With HSEsol, we obtain for Cs2SnI6 in Fm-3m a NAC-corrected ω_max at Γ of 184 1/cm.
Calculations on perovskite GaNdO₃ with r2SCAN, harmonic yield a NAC-corrected ω_max at Γ of 695 1/cm.
With r2SCAN0, we obtain for CoHoO₃ in Pnma, orthorhombic (remark: 4f levels left out) a calculated E_g of 4.60 eV.
With rVV10, we obtain for kesterite-type ZnCu₂GeS₄ an a of 5.388 angstrom and a lattice parameter c of 10.697 angstrom. When it is measured, a = 5.342, c = 10.51 Å (X-ray diffraction).
With BLYP, we obtain for FeBiBa₂S₅ in Pnma, orthorhombic an a of 12.536 angstrom, a lattice constant b of 9.040 angstrom and a lattice parameter c of 9.392 angstrom. As measured, FeBiBa2S5 (Pnma) has a = 12.096, b = 8.893, c = 8.824 Å (orthorhombic Pnma, powder, 300 K, synchrotron XRPD Rietveld, on the paper's own axes).
With r²SCAN, we obtain for hexagonal CrH in P6₃/mmc, hexagonal a B_0 of 83 GPa. When CrH (P63/mmc) is measured, the bulk modulus is 248 GPa (298 K, DAC XRD compression).
With GGA-PBEsol, we obtain for green phase CuYb₂BaO₅ an a of 11.944 angstrom, a lattice constant b of 5.550 angstrom and a lattice parameter c of 7.073 angstrom. When it is measured, a = 12.065, b = 5.615, c = 7.057 Å (diffraction, on the paper's own axes).
Calculations on Ba3P3O10Cl in Pca21 (on the r2SCAN structure) with r2SCANh yield a calculated E_g of 6.86 eV.
With BLYP, we obtain for Heusler AlHfNi₂ in Fm3̄m, cubic a net magnetization of 0.00 μB per atom.
Calculations on stannite SnCoCu₂S₄ with PBE+U yield a spin moment at the Co site of 2.36 μ_B.
With B3LYP, we obtain for KY(TeO3)2 in Pnma (on the r2SCAN structure) a calculated minimum direct band gap of 4.66 eV.
With GGA-PBEsol, we obtain for Bi4Ge3O12 in I-43d an a of 10.498 angstrom. As measured, it has a = 10.527 Å (eulytite type).